First-principles data

compound, symmetry, case, method, cell volume per atom [Å³ per atom], measured
hafnium niobium nitride (Hf2NbN3), Immm, -, MACE-MPA-0 (machine-learned potential), 11.5, -
magnesium cadmium mercury telluride (MgCdHgTe3), P3m1, -, PET-MAD-S 1.6 (machine-learned potential), 34.8, -
InAlO3, Cm, +2% biaxial strain in the (010) plane, PBE, 12.0, -
tetradymite-type Sb2SeTe2, R-3m, -, PBE+D3(BJ), 29.7, "volume = 30.32 Å³/atom (302 K, diffraction)"
manganese aluminum silicide (Mn4Al13Si4), F-43m, -, PBE, 15.0, -
SiGe, I-4m2, -, PBEsol, 21.3, -
CaCu5-type SrCu5, P6/mmm, biaxially strained by +1.5% in the (0001) plane, PBE, 16.7, unstrained SrCu5 (P6/mmm): volume = 16.21 Å³/atom (diffraction)
Nb2Si3C3Sn2, P3m1, -, rev-vdW-DF2, 15.4, -
TiSiO4, Cmmm, biaxially strained by +1% in the (001) plane, PET-OMat-S (machine-learned potential), 9.5, -
Rb2Sn2Cl3I3, Pmmm, pressure: 0.5 GPa, PBEsol, 39.0, -
scandium indium nitride (Sc4InN5), R-3m, -, PBEsol, 11.5, -
LiMgHBr2, P2/m, -, PBEsol, 19.8, -